DFT results

Crystal	Symmetry	System	Method	Remark	Result	measured
ordered Sc₀.₆Ga₀.₄N	No. 166	-	DFT-LDA	-	maximum phonon frequency at Γ (simulation cell) 681.2 cm-1	-
H5 K3 Zn1	No. 140	neutral V_K (10-fold site), 36-atom cell	DFT (PBE)	-	total spin moment m_s of the cell 0.999 Bohr magnetons; highest spin magnetic moment among all atomic sites 0.137 Bohr magnetons	-
C3 Nb2 Ta1	No. 71	(010) surface plane, 4.4 Å film	WC	-	electron work function 3.33 eV	-
In3 S1 Se2	No. 8	sheet, 2 layers	HSE06@PBE	-	CBM depth below vacuum 4.34 eV	-
S2 Se1 Te1 Ti2	-	sheet	DFT (PBEsol)	doubtful	electron work function 5.16 eV	-
Se1 Si1 Zn3	No. 156	-	DFT-LDA	doubtful: it includes the strain energy of another functional's geometry	formation energy 0.05 eV atom⁻¹	-
IrPt3Si4	Pm	Co substituting for Ir, 1 in 4	PET-OMat-S (machine-learned potential)	-	substitutional energy 0.48 eV	-
chalcopyrite AgInSe₂	No. 122	neutral Ag_In, 32-atom cell, from the pure elements	RPBE	doubtful: it includes the strain energy of another functional's geometry	formation energy 1.87 eV	-
Fe3 S1 Se2	No. 156	sheet, 1 layer	PBE+D3(BJ)	doubtful: differences from other cells or methods may come from unequal k-meshes, smearings or other settings	spin polarisation near the Fermi level -7.40 %	-
3R-MoS₂	-	sheet, 5 layers	DFT-LDA	doubtful	E_vac − E_VBM 5.39 eV	MoS2 (2H monolayer, P63/mmc): ionisation energy 6.02 eV (monolayer, UPS)
Ga3 Se1 Te2	-	Sb_Te (site 4 of 4) in a sheet, 25% Sb	DFT (PBEsol)	doubtful	electron work function 5.01 eV	-
Pb3 S1 Te2	No. 164	(10-10) surface plane, 7.8 Å film	PET-MAD-S 1.6 (machine-learned potential)	-	specific surface energy 0.37 J m⁻²	-
ordered Ge₀.₂₅Si₀.₇₅O₂	No. 5	N_O (site 2 of 4), 12.5% N	HSE06@PBE	-	calculated energy gap between occupied and unoccupied states 3.060 eV; total spin moment m_s of the cell 1 Bohr magnetons; highest spin magnetic moment among all atomic sites 0.296 Bohr magnetons	-
Hf3ZrNb2C3N3	Pm	-	DFT (PBE)	-	volume per atom 11.9 Å³ per atom	-
Co4 Fe5 Ni1	No. 123	Cu_Fe (next to 8 Co), 20% Cu	DFT (PBEsol)	-	cell parameter a 2.831 angstrom; average distance from the dopant site to its 8 nearest neighbors 2.452 angstrom; change in cell volume per atom -0.346 %	-
Al1 As1 Ga1 P1	No. 156	(11-20) surface plane, 3.9 Å film	DFT (r2SCAN)	-	mean nearest-neighbor separation 2.327 angstrom; extent of the slab's atomic coordinates along the surface normal 2.503 angstrom; minimum atomic pair distance r_min 2.286 angstrom	-
Nb1 O4 V1	No. 44	-	DFT (PBEsol)	doubtful: it includes the strain energy of another functional's geometry	formation energy -2.49 eV atom⁻¹	-
Sc2ZnAl	Fm-3m	-	PET-OMat-S (machine-learned potential)	-	volume per atom 19.2 Å³ per atom	-
ordered In₀.₅Al₀.₅N	No. 33	(100) surface plane, 5.8 Å film	PET-OMAD-S (machine-learned potential)	-	specific surface energy 1.61 J m⁻²	-
In2 O3	No. 12	(100) surface plane, 11.6 Å film	PW91	-	CBM depth below vacuum 5.64 eV	In2 O3 (Ia-3): electron affinity 4.5 eV
Pt1 Sb1 Y1	No. 216	As_Sb, 1 in 8	DFT (PBE)	-	cell parameter a 6.596 angstrom; average distance from the dopant site to its 4 nearest neighbors 2.860 angstrom; change in cell volume per atom -0.846 %	-
Hg1 Sn1 Ti2	No. 47	-	DFT (PBEsol)	-	formation energy -0.26 eV atom⁻¹	-
monoclinic HfO₂	No. 14	(001) surface plane, 10.5 Å film	DFT (PBEsol)	doubtful: it includes the strain energy of another functional's geometry	specific surface energy 1.67 J m⁻²	-
Mo1 Si8 Ti1 V2	No. 25	-	WC	-	calculated VBM–CBM gap 0.00 eV	-